Simulation summary

With r2SCAN, we obtain for SrNbO$_3$ (#127) an energy of formation of -3.1 eV per atom.
With r2SCAN, we obtain for K2Ca4USi4O16 (P-1) an energy of formation of -3.2 eV per atom.
Calculations on LaTcGe (#129) with r2SCAN yield an energy of formation of -0.5 eV per atom.
Calculations on antimony selenide iodide (#62) with rev-vdW-DF2 yield an energy of formation of -0.3 eV per atom. Experimentally, it has a formation enthalpy of -22.3 kcal/mol, or -0.322 eV/atom (vapour pressure measurement).
Calculations on PtCu3 (Pm-3m) with r2SCAN yield an energy of formation of -0.2 eV per atom. Experiment gives PtCu3 (Pm-3m) a formation enthalpy of -43.19 kJ/mol (powder, direct synthesis calorimetry).
With r2SCAN, we obtain for scandium monoboride (#166) an energy of formation of -0.7 eV per atom.
Calculations on LiZn$_4$GaO$_6$ (#21) with r2SCAN yield an energy of formation of -1.8 eV per atom.
With r2SCAN, we obtain for NiPo$_2$ (#164) an energy of formation of -0.1 eV per atom.
With r2SCAN, we obtain for Fe2P-type dipalladium silicide an energy of formation of -0.7 eV per atom. As measured, Pd2Si (P-62m) has a formation enthalpy of -240 kJ/mol (298 K).
Calculations on K$_3$NaS$_3$Cl$_2$ (#31) with r2SCAN+rVV10 yield an energy of formation of -1.5 eV per atom.
Calculations on KMg$_2$Zn$_2$P$_3$ (#166) with r2SCAN yield an energy of formation of -0.6 eV per atom.
Calculations on YSbSe (#139) with PBEsol yield an energy of formation of -1.4 eV per atom.